Calculated properties

## GaInTe$_{2}$ (space group I222), uniaxial strain ∥ [100]: +1.5%
PBE results
a-axis length: 7.090 Å
length of lattice vector b: 8.336 Å
unit-cell parameter c: 8.430 Å
density: 5.862 g/cm3
mean nearest-neighbor separation: 2.913 Å
shortest Ga–neighbor distance in the first coordination shell: 2.693 Å

## ZnO (space group P4$_{2}$/mnm)
LDA results
a-axis length: 5.458 Å
unit-cell parameter c: 3.214 Å
density: 5.647 g/cm3
mean nearest-neighbor separation: 1.919 Å
observed: ZnO (P63mc): density 5.61 g/cm³ (theoretical density)

## TiSiO4 (space group F-43m)
PBEsol results
a-axis length: 7.908 Å
density: 1.880 g/cm3
mean nearest-neighbor separation: 1.655 Å

## Li8GeO6 (space group P63cm), -1% uniaxial strain along [1-100]
PBEsol results
a-axis length: 5.443 Å
unit-cell parameter c: 10.73 Å
density: 2.687 g/cm3
mean nearest-neighbor separation: 1.878 Å
shortest Ge–neighbor distance in the first coordination shell: 1.758 Å
first-shell Ge bond distance (max.): 1.803 Å
observed: unstrained Li8GeO6 (P63cm): a = 5.501, c = 10.722 Å (diffraction)

## Sn$_{4}$S$_{5}$SeTe$_{2}$ (space group Cm), +4.5% isotropic strain within the (010) plane
PBEsol results
a-axis length: 13.82 Å
length of lattice vector b: 7.181 Å
unit-cell parameter c: 8.171 Å
density: 4.874 g/cm3
mean nearest-neighbor separation: 2.648 Å
shortest Se–neighbor distance in the first coordination shell: 2.682 Å

## Nb4TaN5 (space group R-3m)
LDA results
a-axis length: 3.083 Å
unit-cell parameter c: 37.72 Å
density: 9.989 g/cm3
mean nearest-neighbor separation: 2.172 Å

## Si$_{3}$Ge$_{3}$N$_{8}$ (space group R3), uniaxial strain ∥ [0001]: +4.5%
PBEsol results
a-axis length: 9.323 Å
unit-cell parameter c: 6.037 Å
density: 4.540 g/cm3
mean nearest-neighbor separation: 1.780 Å
shortest Si–neighbor distance in the first coordination shell: 1.757 Å
first-shell Si bond distance (max.): 1.799 Å

## Mn2HfTiO6 (space group R3)
LDA results
a-axis length: 5.126 Å
unit-cell parameter c: 13.96 Å
density: 6.779 g/cm3
mean nearest-neighbor separation: 1.970 Å

## Ag$_{2}$Na$_{3}$ (space group P4/mmm), 4 GPa
PBEsol results
a-axis length: 3.562 Å
unit-cell parameter c: 16.18 Å
density: 4.607 g/cm3
mean nearest-neighbor separation: 2.962 Å
shortest Ag–neighbor distance in the first coordination shell: 2.909 Å
first-shell Ag bond distance (max.): 3.007 Å

## NiPtTi$_{2}$Si$_{4}$ (space group Pm), +1.6% isotropic strain within the (001) plane
PBE results
a-axis length: 5.504 Å
length of lattice vector b: 3.724 Å
unit-cell parameter c: 5.919 Å
density: 6.321 g/cm3
mean nearest-neighbor separation: 2.422 Å
shortest Si–neighbor distance in the first coordination shell: 2.309 Å

## Zr$_{3}$HfO$_{8}$ (space group Pmm2), -1% isotropic strain within the (001) plane
PBEsol results
a-axis length: 3.543 Å
length of lattice vector b: 7.084 Å
unit-cell parameter c: 5.188 Å
density: 7.399 g/cm3
mean nearest-neighbor separation: 2.061 Å
shortest O–neighbor distance in the first coordination shell: 2.052 Å

## CuPt-ordered In$_{2}$PAs, -1% isotropic strain within the (0001) plane
PBEsol results
a-axis length: 4.181 Å
unit-cell parameter c: 20.82 Å
density: 5.304 g/cm3
mean nearest-neighbor separation: 2.557 Å
shortest In–neighbor distance in the first coordination shell: 2.541 Å
first-shell In bond distance (max.): 2.624 Å

## high-temperature tetragonal NbPO$_{5}$, -2% isotropic strain within the (001) plane
PBE results
a-axis length: 6.351 Å
unit-cell parameter c: 4.324 Å
density: 3.882 g/cm3
mean nearest-neighbor separation: 1.595 Å
shortest O–neighbor distance in the first coordination shell: 1.533 Å
first-shell O bond distance (max.): 1.751 Å

## Sn$_{3}$GeSi$_{2}$N$_{8}$ (space group Imm2)
PBEsol results
a-axis length: 5.977 Å
length of lattice vector b: 6.068 Å
unit-cell parameter c: 8.493 Å
density: 6.436 g/cm3
mean nearest-neighbor separation: 1.948 Å
shortest Sn–neighbor distance in the first coordination shell: 2.015 Å

## Hf2NbCr2N5 (space group R3m), -1% biaxial strain in the (0001) plane
LDA results
a-axis length: 3.036 Å
unit-cell parameter c: 36.33 Å
density: 10.72 g/cm3
mean nearest-neighbor separation: 2.107 Å
shortest Hf–neighbor distance in the first coordination shell: 2.169 Å
first-shell Hf bond distance (max.): 2.212 Å

## Ga$_{3}$Fe$_{14}$Er$_{2}$C$_{2}$ (space group C2/m)
PBE results
a-axis length: 9.719 Å
length of lattice vector b: 8.498 Å
unit-cell parameter c: 6.508 Å
conventional unit cell angle β: 99.00 deg

## SiGe (space group P3m1)
PBEsol results
a-axis length: 3.923 Å
unit-cell parameter c: 12.86 Å
density: 3.905 g/cm3
mean nearest-neighbor separation: 2.387 Å
shortest Si–neighbor distance in the first coordination shell: 2.349 Å
first-shell Si bond distance (max.): 2.422 Å

## MoW$_{2}$Ge$_{3}$Si$_{3}$ (space group Cm), -1.5% isotropic strain within the (001) plane
PBE results
a-axis length: 12.14 Å
length of lattice vector b: 4.578 Å
unit-cell parameter c: 4.679 Å
density: 9.958 g/cm3
mean nearest-neighbor separation: 2.601 Å
shortest Si–neighbor distance in the first coordination shell: 2.550 Å

## FeB$_{2}$O$_{4}$ (space group C2/c)
PBE+U results
a-axis length: 9.693 Å
length of lattice vector b: 5.706 Å
unit-cell parameter c: 4.480 Å
conventional unit cell angle β: 108.9 deg

## TiMg$_{2}$GeO$_{6}$ (space group R3), uniaxial strain ∥ [0001]: -0.5%
LDA results
a-axis length: 4.978 Å
unit-cell parameter c: 13.54 Å
density: 4.544 g/cm3
mean nearest-neighbor separation: 1.888 Å
shortest Mg–neighbor distance in the first coordination shell: 2.013 Å
first-shell Mg bond distance (max.): 2.142 Å

## ScYLa$_{2}$O$_{6}$ (space group P3m1)
PBE results
a-axis length: 3.777 Å
unit-cell parameter c: 11.76 Å
density: 5.800 g/cm3
mean nearest-neighbor separation: 2.294 Å

## Sr2HfSnO6 (space group P4/m)
PBEsol results
a-axis length: 5.692 Å
unit-cell parameter c: 4.132 Å
density: 7.051 g/cm3
mean nearest-neighbor separation: 2.168 Å

## V$_{4}$P$_{2}$O (space group P$\bar{6}$m2)
PBEsol results
a-axis length: 3.513 Å
unit-cell parameter c: 8.392 Å
density: 5.215 g/cm3
mean nearest-neighbor separation: 2.092 Å

## TiEuB$_{3}$ (space group P2$_{1}$/m)
PBE+U results
a-axis length: 5.486 Å
length of lattice vector b: 3.143 Å
unit-cell parameter c: 7.444 Å
conventional unit cell angle β: 106.4 deg